Q: What does r2SCAN meta-GGA give for Sc3IF8 (I4mm) (remark: without LO-TO splitting)?
A: The top optical phonon is 624 cm-1.

Task: estimate the r2SCAN+rVV10 result for sodium silver bismuth bromide (Na2AgBiBr6) (R3) (remark: without LO-TO splitting).
Answer: top optical phonon 167 cm-1

Task: estimate the r2SCAN meta-GGA result for samarium lutetium vanadium oxide (Sm2LuV3O12) (I41/a) (remark: without LO-TO splitting).
Answer: top optical phonon 880 cm-1

Task: estimate the r2SCAN meta-GGA result for Bi2Ge3O9 (P63/m) (remark: without LO-TO splitting).
Answer: top optical phonon 888 cm-1

Q: What does r2SCAN meta-GGA give for Na2SO4 (I-4) (remark: without LO-TO splitting)?
A: The top optical phonon is 1099 cm-1.
In the lab, Na2SO4 (thenardite, Fddd) shows a highest zone-centre phonon of 1154 cm⁻¹ (Raman spectroscopy).

Q: What does r2SCAN meta-GGA give for CaZn(SeCN)4 (I-4) (remark: without LO-TO splitting)?
A: The top optical phonon is 2171 cm-1.

Task: estimate the GGA-PBEsol result for sodium titanium oxide (Na2Ti5O11) (C2/m) (remark: without LO-TO splitting).
Answer: top optical phonon 956 cm-1

Q: What does r2SCAN+rVV10 give for Rb2PbSb4Te8 (P2/m) (remark: without LO-TO splitting)?
A: The top optical phonon is 165 cm-1.

Q: What does r2SCAN meta-GGA give for scandium protactinium nitride (ScPa3N6) (R-3) (remark: without LO-TO splitting)?
A: The top optical phonon is 662 cm-1.

Task: estimate the r2SCAN meta-GGA result for beta-Li3TaO4 (remark: without LO-TO splitting).
Answer: top optical phonon 808 cm-1

Q: What does r2SCAN+rVV10 give for NbO2(ClO2) (Pc) (remark: without LO-TO splitting)?
A: The top optical phonon is 916 cm-1.

Q: What does r2SCAN meta-GGA give for lithium lead oxide (Li2PbO3) (C2/c) (remark: without LO-TO splitting)?
A: The top optical phonon is 629 cm-1.

Q: What does r2SCAN meta-GGA give for Cs3AgCl2 (P4/mmm) (remark: without LO-TO splitting)?
A: The top optical phonon is 145 cm-1.

Q: What does r2SCAN+rVV10 give for thorium copper phosphide (ThCu2P2) (P-3m1) (remark: without LO-TO splitting)?
A: The top optical phonon is 340 cm-1.

Q: What does r2SCAN meta-GGA give for potassium niobium tungsten oxide (KNbWO6) (Ima2) (remark: without LO-TO splitting)?
A: The top optical phonon is 972 cm-1.

Task: estimate the HSE06 hybrid DFT result for Mg3TeO6 (R-3) (remark: without LO-TO splitting).
Answer: top optical phonon 796 cm-1